Formula & Space group & System & Functional & Remark & Result & experiment \\
\hline
CrNbS$_{4}$ & P$\bar{6}$m2 & biaxially strained by +1.2% in the (0001) plane & PBE & doubtful & electronic density of states near the Fermi level (within about 0.2 eV) 0.541 states/eV per atom & - \\
Pd$_{3}$Cu$_{3}$Sn$_{2}$ & R$\bar{3}$m & - & optB88-vdW & - & electronic density of states near the Fermi level (within about 0.2 eV) 0.348 states/eV per atom & - \\
Na$_{2}$MgZnAs$_{2}$ & P$\bar{4}$m2 & +2% (001) biaxial strain, out-of-plane dimension fixed & PET-MAD-S 1.6 (machine-learned potential) & - & E$_{strain}$ 5.251 meV per atom; average in-plane normal stress (+ tensile, − compressive) 1.880 GPa & - \\
β-InSe & P63/mmc & at 2 GPa & PBE+D3(BJ) & without LO-TO splitting & maximum zone-center phonon frequency (no LO-TO splitting) 235 cm-1 & InSe (P63/mmc) at ambient pressure: highest zone-centre phonon = 227 cm⁻¹ (micro-Raman at room temperature) \\